compound, symmetry, case, theory, remark, total magnetic moment per atom [Bohr magnetons per atom], expt.
Nb₃VSe₆, P6₃22, -, PBEsol, -, 0.20, -
AlBiFe₂O₆, R3, uniaxial strain ∥ [0001]: -1.5%, PBEsol, -, 0.00, -
Ba₂V₂AgO₆, I4/mmm, -, r2SCAN, -, 0.00, -
MgTiAgTl, F4̄3m, lattice parameters set to MgHfAgTl values, LDA, -, 0.00, -
MgMnZn₈O₁₀, P3m1, -, r2SCAN, -, 0.25, -
manganese gallium nitride (Mn₃GaN), Pm3̄m, -, PBE, -, 0.56, -
Mn₅FeGe₂, Amm2, "[100], [010] shear strain component = +3%", PBEsol, -, 1.15, -
Bi₂Ni₄O₉, P2₁, -, r2SCAN, -, 0.00, -
Hf₂VSe₃Te₃, P3m1, -, PBE+D3(BJ), -, 0.13, -
iron distannide (FeSn₂), P4/mmm, -, r2SCAN, -, 0.69, -
Cs₂KMn₂F₉, P6₃/mmc, -, PBE+U, -, 0.57, -
Fe₃Ga₃N₄Cl₄, Imm2, ε_biax = +2.4% in the (001) plane, PBEsol, -, 0.84, -
FePt2Ni, P4/mmm, +1.5% shear strain between [100] and [001], PBE, -, 1.19, -
Mo₂V₂S₇Se, Pm, -, revPBE, -, 0.12, -
lithium manganese arsenate (LiMnAsO₄), I4̄, uniaxial strain ∥ [001]: +1.6%, PBE, -, 0.71, -
Ru₂Co₃Ni₃, P4̄m2, lattice parameters set to Fe₂Co₃Ni₃ values, PBE, -, 0.68, -
pyrolusite (manganese dioxide), -, -, PBEsol, not the ground state, 0.99, -
stannite copper manganese tin sulfide, -, -, LDA, -, 0.59, "saturation moment per atom 0.5875 μB (in a saturating field, 1.4 K, vibrating-sample magnetometry)"
Mo₃VTe₈, P6̄m2, ε_biax = -1.5% in the (0001) plane, rev-vdW-DF2, -, 0.06, -
CrFeHgZn, P4mm, at 6 gigapascals, PBE, not the ground state, 1.40, -
VMoS₃Se, P3m1, -, PBE+D3(BJ), -, 0.14, -
Eu9W4Pd, P63/mmc, -, PBE+U, -, 5.03, -
MnSnTe₃, R3, -, HSE06, -, 0.74, -
NiPtAu₂, P6̄m2, lattice parameters set to PdPtAu₂ values, LDA, -, 0.08, -
vanadium(III) chloride (VCl₃), -, two-dimensional crystal, LDA+U, not the ground state, 0.00, -
PrPdInO₄, I4mm, -, PBE, -, 0.25, -
MnCo₃, C2/m, -, PBE, doubtful, 1.49, "Co0.75Mn0.25 (alloy, Fm-3m): saturation moment per atom 0.5 μB (magnetisation)"
Mn₂NiCo, Pmm2, -, LDA, -, 0.03, -
FeCo₃, P4/mmm, -, SCAN, -, 2.01, -
LuMn₆Sn₆, P6/mmm, lattice parameters set to LuRe₆Sn₆ values, r2SCAN, -, 1.48, -
Fe₂CoNi, P4/mmm, -, r2SCAN, -, 2.14, -
Li₃Fe₃TeO₈, R3̄m, uniaxial strain ∥ [0001]: +1.6%, PBEsol, -, 0.87, -